First-principles data

vdW-DF3-opt2 run on NaInSe2 (sodium indium selenide) (space group R-3m) finished: average volume per atom = 24.1 A^3/atom [lab value: volume 23.79 Å³/atom (diffraction)]
LDA run on hcp erbium finished: average volume per atom = 27.6 A^3/atom [lab value: volume 30.50 Å³/atom (43 K, diffraction)]